DFT results

Na4MgCo2O7 (space group C2) was studied in r²SCAN+U, where its calculated band gap equals 1.91 eV.
ZnCaOS (space group P63mc, #186) was studied in r²SCANh, where its calculated band gap equals 3.82 eV. When it is measured, the band gap is 3.7 eV (hexagonal).
HgAu2S2 (space group I-42d) was studied in r²SCAN+rVV10, where its calculated band gap equals 1.56 eV.
Within HSE06, Li2SiH6 (space group P-31m) is found to have a calculated band gap of 3.70 eV.
Within HSE06, AlRuFeTa (space group F-43m, #216) is found to have a calculated band gap of 1.18 eV.
Within PBE0, InTl2NaF6 (space group Fm-3m, #225) is found to have a calculated band gap of 6.30 eV.
YCsTe2 (space group R-3m, #166) was studied in HSE06, where its calculated band gap equals 2.02 eV.
Within r2SCAN, ZrScGe (space group I4/mmm, #139) is found to have a calculated band gap of 0.00 eV.
VNa3OS3 (space group Cmc21, #36) was studied in HSE06, where its calculated band gap equals 2.87 eV.
Within PBE, NbF3 (space group Pm-3m) is found to have a calculated band gap of 0.00 eV.
LiCaFeF6 (space group P1) was studied in r2SCAN, where its calculated band gap equals 2.69 eV.
AgCsCl2 (space group I-4m2, #119) was studied in HSE06, where its calculated band gap equals 4.16 eV. In the lab, AgCsCl2 (Cmcm) shows an optical gap of 4.17 eV (powder, UV-vis spectrum).
NaBeF3 (space group P213) (start: r²SCAN) was studied in GW (G₀W₀@r²SCAN), where its calculated band gap equals 12.23 eV.
Within HSE06, Zr2ScBr2Cl5 (space group P1, #1) is found to have a calculated band gap of 0.73 eV.
Within HSE06, V2SrBa2O8 (space group R3m, #160) is found to have a calculated band gap of 5.36 eV.
ZrNaSiN3 (space group Cmcm, #63) was studied in PBE, where its calculated band gap equals 1.80 eV.
Within r²SCAN+D4, LaTeI (space group Pnma, #62) is found to have a calculated band gap of 2.37 eV.
Within r2SCAN, Zr2Zn (space group I4/mmm) is found to have a calculated band gap of 0.00 eV.
Al3NiSc3Si2 (space group P-62m, #189) was studied in PBE, where its calculated band gap equals 0.00 eV.
Within r²SCAN0, Li2CO3 (space group Cm) is found to have a calculated band gap of 8.19 eV. Experimentally, Li2CO3 (C2/c) has an optical gap of 7.5 eV (roughly, between 7.1 and 7.6 eV by the onset's assumed shape, at 295 K, by reflection electron energy loss spectroscopy).
Within HSE06, CdTe (space group P6422) is found to have a calculated band gap of 0.85 eV. When CdTe (phase not stated) is measured, the band gap is 1.5 eV (unstressed).
ZrMnSn (space group P-62m) was studied in r2SCAN, where its calculated band gap equals 0.00 eV.
Within HSE06, TaAgSe3 (space group Pnma, #62) is found to have a calculated band gap of 0.58 eV.
Within HSE06, HfONH (space group I4/m, #87) is found to have a calculated band gap of 4.21 eV.